Computed values

## ordered WSi<sub>1.5</sub>Ge<sub>0.5</sub> [Amm2, no. 38], +2.4% uniaxial strain along [100]
PET-OMAD-S (machine-learned potential) results
volume per atom: 14.0 Å³ per atom

## Pt<sub>5</sub>Ni [P4/mmm, no. 123], spins ferromagnetic
r2SCAN results
remark: doubtful
volume per atom: 14.6 Å³ per atom

## Hf<sub>4</sub>MoGa [P4/mcc, no. 124]
MACE-MPA-0 (machine-learned potential) results
volume per atom: 20.1 Å³ per atom

## Ag<sub>4</sub>ScGaB<sub>2</sub>S<sub>8</sub> [C2, no. 5]
MACE-MPA-0 (machine-learned potential) results
volume per atom: 19.9 Å³ per atom

## Fe<sub>10</sub>InSn [C2/m, no. 12]
SevenNet-l3i5 (machine-learned potential) results
volume per atom: 13.2 Å³ per atom

## ordered Zr<sub>0.25</sub>Ti<sub>0.75</sub>Se<sub>3</sub> [Cm, no. 8], -0.5% uniaxial strain along [100]
r²SCAN+D3(BJ) results
volume per atom: 22.1 Å³ per atom

## Cu4InGaAl2S8 [Amm2], +2% uniaxial strain along [100]
r2SCAN results
volume per atom: 19.2 Å³ per atom

## CH<sub>5</sub>NS<sub>2</sub> [Pc, no. 7], at 4 GPa
rVV10 results
volume per atom: 10.8 Å³ per atom

## Zr<sub>4</sub>PbC<sub>2</sub>Se [P-6m2, no. 187]
vdW-DF3-opt2 results
volume per atom: 17.4 Å³ per atom

## Hf<sub>5</sub>MnRh<sub>4</sub> [P4/mmm, no. 123]
r²SCAN+rVV10 results
volume per atom: 16.7 Å³ per atom

## Zr<sub>2</sub>IrCo<sub>3</sub>Si<sub>4</sub> [P-4m2, no. 115]
PET-OMat-S (machine-learned potential) results
volume per atom: 14.1 Å³ per atom

## TaMoPt<sub>8</sub> [Cmmm, no. 65]
PET-OMAD-S (machine-learned potential) results
volume per atom: 15.2 Å³ per atom

## Mg4P2BrCl [I-4]
r2SCAN results
volume per atom: 25.9 Å³ per atom

## ordered Ta<sub>1.5</sub>Nb<sub>0.5</sub>Mo [I4/mmm, no. 139], -0.5% biaxial strain in the (001) plane
PBEsol results
volume per atom: 16.6 Å³ per atom

## MgHfCo<sub>2</sub> [Fm-3m, no. 225]
MS1 results
volume per atom: 14.0 Å³ per atom

## delta-WN
optB88-vdW results
volume per atom: 10.3 Å³ per atom
experiment: volume = 10.23 Å³/atom (diffraction)